Calculated properties

Sc2RePt3Si4 (space group P-4m2) by PBEsol+SOC => theoretical band-gap energy 0.0 eV
Ti2Ta2N3 (space group I4/mmm) by PBEsol => density of states within about 0.2 eV of the Fermi energy 0.491 states/eV per atom
Na6AsPS8 (space group Pm) by PBE0 => theoretical band-gap energy 4.2 eV
InGaS3 (space group Cmc21) by r2SCAN+D3(BJ) => volume 22 Å³/atom
cadmium telluride (space group P4_2/mnm), +3.38% shear strain between [001] and [110] by PBEsol => directional harmonic mean hole mass ⟨1/mh*⟩⁻¹ 0.194 m0, E(ε) − E(0) 1.251 meV/atom, σ_shear 0.356 GPa [measured: unstrained CdTe (F-43m): hole mass = 0.63 m_e]
Y3MnO (space group P4/mbm) by HSE06 => density of states within about 0.2 eV of the Fermi energy 0.454 states/eV per atom, spin polarization ratio near the Fermi energy -33.81 %, largest local magnetic moment (spin contribution) 4.704 μ_B
Ni3Si (space group Pm-3m), -2% biaxial strain in the (110) plane by PBEsol => density of states within about 0.2 eV of the Fermi energy 0.530 states/eV per atom, average Fermi velocity 1.562 10⁵ m/s, E(ε) − E(0) 12.19 meV/atom, ⟨σ∥⟩ (tension positive) -9.583 GPa
BaAgNaSe2 (space group Cmme) by HSE12+SOC => theoretical smallest valence-to-conduction band gap at the same k-point 2.213 eV, VRH shear modulus G 14.44 GPa, E_VRH 38.08 GPa, Poisson's ratio (Voigt–Reuss–Hill average) 0.318, longitudinal sound velocity vl (polycrystalline) 3.222 km s⁻¹, vt (polycrystal) 1.663 km s⁻¹
PdGa2Br4Cl2 (space group I4/mmm) by HSE06 => theoretical band-gap energy 0.9 eV
U2NiAgSn2 (space group P-6m2) by PET-OMat-S (machine-learned potential) => E_f -0.1 eV/atom
mercury(I) fluoride (space group I4/mmm) by HSE12 => theoretical smallest valence-to-conduction band gap at the same k-point 3.829 eV
Sr2Cu2TiSe5 (space group C2/m) by BEEF-vdW => density of states within about 0.2 eV of the Fermi energy 0.234 states/eV per atom
TaVO5 (space group Pmc2_1) by PET-OMAD-S+D3(BJ) (machine-learned potential) => volume 15 Å³/atom [measured: TaVO5 (Pnma): volume = 16.19 Å³/atom (diffraction)]
NaBaTiBiO6 (space group F-43m), +1% biaxial strain in the (001) plane, other dimensions held by r2SCAN (remark: doubtful) => directional harmonic mean hole mass ⟨1/mh*⟩⁻¹ 1.357 m0
LaErAg2Si2 (space group P-3m1) by PBEsol => ρ 7.523 g/cm3, average nearest-neighbour interatomic distance 2.737 angstrom, cell length a 4.389 angstrom, lattice constant c 7.648 angstrom, average distance from the Ag site to its 3 nearest neighbors 2.538 angstrom
NiMoSb2 (space group P6_3/mmc) by SCAN (remark: doubtful: it includes the strain energy of another functional's geometry) => E_f 0.0 eV/atom
Cu2CdSiS4 (space group I-42m) by PBEsol => volume 19 Å³/atom [measured: Cu2CdSiS4 (Pmn21): volume = 19.24 Å³/atom (diffraction)]
BiNS2F6 (space group Cmmm), +0.75% shear strain between [100] and [010] by PBEsol+D3 (remark: doubtful) => directional harmonic mean hole mass ⟨1/mh*⟩⁻¹ 3.109 m0
Zr3Co3Zn2Hg (space group Amm2), Pm order with 50% unlike pairs by MACE-MPA-0 (machine-learned potential) => E_f -0.3 eV/atom
Zr8Rh2FeNi (space group P4212), -2.25% biaxial strain in the (001) plane by r2SCAN => cell length a 6.274 angstrom, lattice constant c 11.44 angstrom, ρ 7.743 g/cm3, average nearest-neighbour interatomic distance 2.715 angstrom, min. Rh–1NN distance 2.707 angstrom, maximum distance from Rh to its first-shell neighbors 2.940 angstrom
W2CrS4Se2 (space group P3m1) by N12-SX => theoretical smallest valence-to-conduction band gap at the same k-point 1.173 eV
WInO4 (space group Cmmm), +2% uniaxial strain along [010] by HSE06 => theoretical band-gap energy 0.0 eV
BaTiAs2O8 (space group P-3), +4.5% biaxial strain in the (0001) plane, other dimensions held by MACE-MPA-0 (machine-learned potential) => E(ε) − E(0) 16.74 meV/atom, ⟨σ∥⟩ (tension positive) 3.243 GPa
InCdSb (space group R3m) by PET-OMAD-S (machine-learned potential) => C44 12.93 GPa, Poisson's ratio (Voigt–Reuss–Hill average) 0.411, longitudinal sound velocity vl (polycrystalline) 2.731 km s⁻¹, vt (polycrystal) 1.063 km s⁻¹, elastic-constant Debye temperature TD 119.5 K
CsMg4PAs2 (space group P4/mmm) by MACE-MPA-0 (machine-learned potential) => VRH shear modulus G 13.95 GPa, E_VRH 34.25 GPa, C11 58.24 GPa, C12 13.20 GPa, C13 5.39 GPa, C33 33.38 GPa
SnSeTe (space group I2_12_12_1) by evGW@r2SCAN => theoretical smallest valence-to-conduction band gap at the same k-point 2.569 eV, median photon energy of the optical transitions 5.605 eV
NiPtO4 (space group P-3m1), -2% uniaxial strain along [0001] by r2SCAN+rVV10 => conduction-band effective mass 1.20 m0
ilmenite-type ZnGeO3 (space group R-3) by evGW0@r2SCAN => theoretical band-gap energy 5.0 eV
Ca8CoNi3 (space group Pm) by r2SCAN => ρ 2.599 g/cm3, average nearest-neighbour interatomic distance 2.700 angstrom, cell length a 6.075 angstrom, length of lattice vector b 3.978 angstrom, lattice constant c 14.69 angstrom, angle β between the conventional lattice vectors a and c 90.17 deg
TaWIrPt5 (space group Amm2) by PBEsol => bulk modulus B0 311 GPa
C10Br22 (space group P-1), -0.8% biaxial strain in the (100) plane by HSEsol => theoretical band-gap energy 0.0 eV
B2 InY (space group Pm-3m) by rev-vdW-DF2 => bulk modulus B0 61 GPa